Calculated properties

[HSE06 hybrid DFT] Pt2Si3 (No. 164), at the lattice parameters of Pt2Al3: density of states within about 0.2 eV of the Fermi level = 0.337 states/eV per atom
[LAK] Mg6GaAl (P4/mmm): density of states within about 0.2 eV of the Fermi level = 0.362 states/eV per atom
[HSE06 hybrid DFT] CoCu2Al4 (No. 12), (001) plane strained biaxially by +1%: density of states within about 0.2 eV of the Fermi level = 0.322 states/eV per atom
[r2SCAN meta-GGA] Ta3Nb2Ru3 (Cmmm): density of states within about 0.2 eV of the Fermi level = 0.630 states/eV per atom
[HSE06 hybrid DFT] Ru2Al3 (No. 139): density of states within about 0.2 eV of the Fermi level = 0.186 states/eV per atom
[r2SCAN meta-GGA] IrSn2 (No. 225), (001) plane strained biaxially by +1.6%: density of states within about 0.2 eV of the Fermi level = 0.415 states/eV per atom, mean Fermi velocity = 7.770 10⁵ m/s, energy relative to the unstrained cell = 5.327 meV/atom, mean in-plane stress, positive in tension = 2.643 GPa
[LDA (VWN)] KTmS2 (No. 166): density of states within about 0.2 eV of the Fermi level = 3.384 states/eV per atom, mean Fermi velocity = 0.401 10⁵ m/s, spin polarisation near the Fermi level = -94.69 %, largest spin moment on one atom = 1.636 μB
[GGA-PBEsol] rutile TaO2 (P42/mnm), -2.4% biaxial strain in the (110) plane: density of states within about 0.2 eV of the Fermi level = 0.362 states/eV per atom, energy relative to the unstrained cell = 29.52 meV/atom, mean in-plane stress, positive in tension = -17.56 GPa
[r2SCAN meta-GGA] TaSn (No. 139): density of states within about 0.2 eV of the Fermi level = 0.717 states/eV per atom, mean Fermi velocity = 3.961 10⁵ m/s
[GGA-PBEsol] Ti3SiO (Cmcm): density of states within about 0.2 eV of the Fermi level = 0.483 states/eV per atom
[DFT-LDA] Ca4AgTiN2 (No. 38), at the lattice parameters of Ca4AgSnN2: density of states within about 0.2 eV of the Fermi level = 0.588 states/eV per atom, spin polarisation near the Fermi level = 38.72 %, largest spin moment on one atom = 2.103 μB
[GGA-PBEsol] BaFe2Se4 (No. 87) (remark: not the ground state): density of states within about 0.2 eV of the Fermi level = 0.733 states/eV per atom, spin polarisation near the Fermi level = -26.03 %, largest spin moment on one atom = 0.611 μB; vs lab value: ordered moment 2.09 μB (for Fe, at 2 K, by neutron diffraction, on a powder)
[r2SCAN meta-GGA] TiZr2C2 (No. 71), (001)-plane biaxial strain: +3%, cell clamped out of plane: density of states within about 0.2 eV of the Fermi level = 0.515 states/eV per atom, energy relative to the unstrained cell = 34.16 meV/atom, mean in-plane stress, positive in tension = 11.80 GPa
[rVV10] ZrTaSnSe6 (No. 8), at the lattice parameters of ZrTaSnS6: density of states within about 0.2 eV of the Fermi level = 0.255 states/eV per atom, shear modulus (Hill average) = 34.96 GPa, Young's modulus (Hill average) = 90.39 GPa, Poisson's ratio (Hill average) = 0.293
[AM05] Au2Ag6Bi (No. 71) (remark: doubtful: the k-mesh, or the interpolation on it, may be too coarse): density of states within about 0.2 eV of the Fermi level = 0.261 states/eV per atom
[DFT-LDA] ScTiPbN (No. 164), at the lattice parameters of ScTiSnN: density of states within about 0.2 eV of the Fermi level = 0.458 states/eV per atom